With r2SCAN, we obtain for CuAl3O6 (R3) an atomic volume of 9 Å^3/atom.

Calculations on LaSc(BO3)2 (R-3) with HSE06 yield an atomic volume of 12 Å^3/atom.

With r2SCAN+rVV10, we obtain for monoclinic ordered CaMg0.5Cd0.5S2 (P2/m) an atomic volume of 21 Å^3/atom.

With r2SCAN+rVV10, we obtain for SnGeAsTe (P4/mmm) an atomic volume of 25 Å^3/atom.

With r2SCAN, we obtain for tetragonal Mn7Ni8Al5 (I4/mmm) an atomic volume of 12 Å^3/atom.

Calculations on tetragonal BaLa2ZnSe4S (I4/mcm) with r2SCAN+rVV10 yield an atomic volume of 26 Å^3/atom.

With r2SCAN, we obtain for rhombohedral YIr3Sn2 (R3m) an atomic volume of 20 Å^3/atom.

Calculations on triclinic LiCu15InB15S32 (P1) with B3LYP yield an atomic volume of 15 Å^3/atom.

Calculations on cubic ordered Mg0.25Cd0.75Te (P-43m) with HSE06 yield an atomic volume of 35 Å^3/atom.

Calculations on Ta7Se4S9 (R3) with r2SCAN+rVV10 yield an atomic volume of 19 Å^3/atom.

With r2SCAN+rVV10, we obtain for CsAuTlIn3 (P4/nmm) an atomic volume of 30 Å^3/atom.

With r2SCAN+rVV10, we obtain for Zr3Ni3Sb4 (I-43d) an atomic volume of 19 Å^3/atom. In the lab, Zr3Ni3Sb4 (I-43d) shows a volume of 18.60 Å³/atom (295 K, diffraction).

With r2SCAN, we obtain for monoclinic Rb4Cu8ScGa11O24 (P2/m) an atomic volume of 12 Å^3/atom.

Calculations on monoclinic Cs3Ga3Te2S4 (C2/c) with r2SCAN yield an atomic volume of 36 Å^3/atom.

With r2SCAN, we obtain for Pr2Pt6Ga (P63/mmc) an atomic volume of 20 Å^3/atom.

Calculations on tetragonal Ni23OsSi8 (P4/mmm) with r2SCAN yield an atomic volume of 11 Å^3/atom.

Calculations on tetragonal Co2NiPt (P4/mmm) with r2SCAN yield an atomic volume of 12 Å^3/atom.

Calculations on orthorhombic Be2BPN4 (C2221) with r2SCAN yield an atomic volume of 8 Å^3/atom.

Calculations on Al23O7 (P3m1) with r2SCAN+rVV10 yield an atomic volume of 13 Å^3/atom.

Calculations on orthorhombic CuMg2O3 (Immm) with r2SCAN+U+rVV10 yield an atomic volume of 9 Å^3/atom.

With r2SCAN, we obtain for monoclinic MoO3 (Cc) an atomic volume of 17 Å^3/atom. Experiment gives MoO3 (Pnma) a volume of 12.68 Å³/atom (293 K, diffraction).

With r2SCAN+D4, we obtain for rhombohedral Bi4Ge2Te5 (R-3m) an atomic volume of 32 Å^3/atom.

With r2SCAN, we obtain for rhombohedral AgPtO3 (R-3) an atomic volume of 13 Å^3/atom.

With r2SCAN+rVV10, we obtain for orthorhombic Sc2InO (Cmcm) an atomic volume of 17 Å^3/atom.